Calculated properties

Formula, Space group, Method, ΔE_f [eV/atom], observed
manganese germanium diphosphide chalcopyrite, -, vdW-DF2, -0.16, -
CdSc₂S₄ thiospinel, -, revTPSS, -1.62, -
orthorhombic strontium bismuth niobate, -, LAK, -2.53, -
hexagonal lithium iodate, -, GGA-PBEsol, -1.00, formation enthalpy = -1.0611 eV/atom (298 K)
MnP-type nickel monosilicide, "Pnma, orthorhombic", vdW-DF-cx, -0.54, "formation enthalpy = -86.3 kJ/mol, or -0.447 eV/atom"
cadmium tetraphosphide, "P2₁/c, monoclinic", r2SCAN+D4, -0.14, -
Cd1 Eu1 Ge1 Se4, "Ama2, orthorhombic", BLYP, -0.88, -
B1 potassium iodide, -, vdW-DF3-opt2, -1.52, formation enthalpy = -327.9 kJ/mol (298 K)
boron antimonide, "F4̄3m, cubic", r2SCAN0, 0.26, -
NdScO3, Pnma, SCAN, -3.83, -
AlTi4N3, P63/mmc, r²SCAN, -1.65, -
ReCl3, R-3m, r2SCAN0, -0.87, formation enthalpy = -264 kJ/mol (298 K)
nickel niobate, "Pbcn, orthorhombic", vdW-DF3-opt2, -2.42, -
lithium thiogermanate, "Pnma, orthorhombic", rVV10, -1.13, -
potassium tungstate, "C2/m, monoclinic", r²SCAN, -2.37, formation enthalpy = -1581 kJ/mol
Bi2 Cd1 S4, "C2/m, monoclinic", PBE0, -0.47, -
ErVO4, I41/amd, BEEF-vdW, -3.07, -
C14 HfAl2, P63/mmc, HSE, -0.50, -
Ga1 Pd2 Zr1, "Fm3̄m, cubic", "PET-OMATPES (a learned potential that was trained on r2SCAN), at its own relaxed structure and not DFT's", -0.75, -
scheelite strontium tungstate, "I4₁/a, tetragonal", r2SCANh, -2.87, "formation enthalpy = -398.3 kcal/mol, or -2.879 eV/atom (298 K)"
Cl1 Nb1 O8 Pb2 Se2, "P2₁, monoclinic", revTPSS, -1.41, -
Ba3 Cl1 In1 S4, "I4/mcm, tetragonal", MS2, -1.96, -
In1 Mn1 Ni2, "Fm3̄m, cubic", HSE, -0.31, "formation enthalpy = -98 kJ/mol (give or take 0.021, by direct reaction calorimetry)"
Al20 La1 V2, "Fd3̄m, cubic", revTPSS, -0.21, -
EuZn2P2, P-3m1, AM05, -0.74, -
SbO2, Pna21, "PET-OMat (a learned potential that was trained on PBE), at its own relaxed structure and not DFT's", -1.36, "formation enthalpy = -907.5 kJ/mol for Sb2O4 (cervantite, 298.15 K)"
hexagonal phosphorus pentoxide, "R3c, rhombohedral", r2SCAN0, -2.13, "formation enthalpy = -713.2 kcal/mol (hexagonal (H form), 298 K)"
manganese metasilicate clinopyroxene, -, GGA-PBE, -2.19, "MnSiO3 (rhodonite, P-1): formation enthalpy = -1320.9 kJ/mol (298.15 K)"
H1 I3 O9 Sr1, "P2₁/c, monoclinic", rVV10, -0.99, -
AlB2-type scandium diboride, "P6/mmm, hexagonal", RPBE, -0.81, formation enthalpy = -63.3 kcal/mol (298 K)
TiBr2, P-3m1, r2SCAN+D3, -1.35, formation enthalpy = -407.4 kJ/mol (298 K)
brannerite-type magnesium metavanadate, -, r2SCAN+D4, -2.71, "formation enthalpy = -2208.3 kJ/mol, or -2.5431 eV/atom (298 K)"